DFT-r2SCAN predicts that theta-Al2O3 (C2/m) has an elastic shear modulus of 113 GPa and a Young's modulus of 287 GPa. As measured, Al2O3 (phase not stated) has a Young's modulus of 390 GPa (298 K). As measured, Al2O3 (α (corundum), R-3c) has a shear modulus of 162 GPa (ceramic, 99.9% pure).

DFT-r2SCAN predicts that CdGa2SnAs4 (I-42m) has an elastic shear modulus of 34 GPa and a Young's modulus of 87 GPa.

r²SCAN+rVV10 predicts that Cd1 Ga1 N1 O1 (Pca21) has an elastic shear modulus of 52 GPa and a Young's modulus of 140 GPa.

r²SCAN+rVV10 gives Mg2NiO3 (Immm) an elastic shear modulus of 127 GPa and a Young's modulus of 311 GPa.

DFT-r2SCAN gives N2 Sc1 Ta1 (P63/mmc) an elastic shear modulus of 211 GPa and a Young's modulus of 511 GPa.

DFT-r2SCAN predicts that Ba2 Ga3 Ge1 (Fmmm) has an elastic shear modulus of 38 GPa and a Young's modulus of 88 GPa.

DFT-r2SCAN predicts that Ti2B (I4/mcm) has an elastic shear modulus of 99 GPa and a Young's modulus of 249 GPa.

DFT-r2SCAN predicts that AuCu3-type ScGa3 has an elastic shear modulus of 42 GPa and a Young's modulus of 108 GPa.

r²SCAN+rVV10 gives MgGeAs2 (I-42d) an elastic shear modulus of 29 GPa and a Young's modulus of 75 GPa.

DFT-r2SCAN predicts that In7 Pt3 (Im-3m) has an elastic shear modulus of 49 GPa and a Young's modulus of 127 GPa.

DFT-r2SCAN gives Al1 C2 Nb3 (P63/mmc) an elastic shear modulus of 149 GPa and a Young's modulus of 362 GPa.

DFT-r2SCAN predicts that CoZn3 (P63/mmc) has an elastic shear modulus of 56 GPa and a Young's modulus of 146 GPa.

DFT-r2SCAN gives Al2 O1 Sc4 (I4/mmm) an elastic shear modulus of 38 GPa and a Young's modulus of 99 GPa.

DFT-r2SCAN predicts that yttrium trifluoride (YF3) (P-3c1) has an elastic shear modulus of 59 GPa and a Young's modulus of 154 GPa.

DFT-PBEsol gives Nb1 Sn2 (Fddd) an elastic shear modulus of 52 GPa and a Young's modulus of 135 GPa.

r²SCAN+rVV10 gives orthorhombic dimolybdenum carbide an elastic shear modulus of 159 GPa and a Young's modulus of 409 GPa. In experiments on it, the shear modulus is 139 GPa (ultrasonic pulse-echo) and the Young's modulus is 351 GPa (ultrasonic pulse-echo).

DFT-r2SCAN predicts that C1 Ga2 Mo2 (P63/mmc) has an elastic shear modulus of 94 GPa and a Young's modulus of 237 GPa.

DFT-r2SCAN predicts that Al1 Cd1 F6 Na1 (Pnma) has an elastic shear modulus of 28 GPa and a Young's modulus of 74 GPa.

DFT-r2SCAN gives Al5 Cu1 Mo2 (P4/mmm) an elastic shear modulus of 111 GPa and a Young's modulus of 270 GPa.

DFT-r2SCAN predicts that SrSi2 (P4332) has an elastic shear modulus of 35 GPa and a Young's modulus of 89 GPa.

DFT-r2SCAN predicts that Al1 W1 (P4/nmm) has an elastic shear modulus of 90 GPa and a Young's modulus of 232 GPa.

r²SCAN+rVV10 predicts that zinc blende Ge0.5Si0.5 has an elastic shear modulus of 64 GPa and a Young's modulus of 154 GPa.

r²SCAN+rVV10 gives ordered Ta0.75Nb0.25 (P4/mmm) an elastic shear modulus of 60 GPa and a Young's modulus of 163 GPa.

DFT-r2SCAN gives Ge1 Zr2 (I4/mcm) an elastic shear modulus of 90 GPa and a Young's modulus of 219 GPa.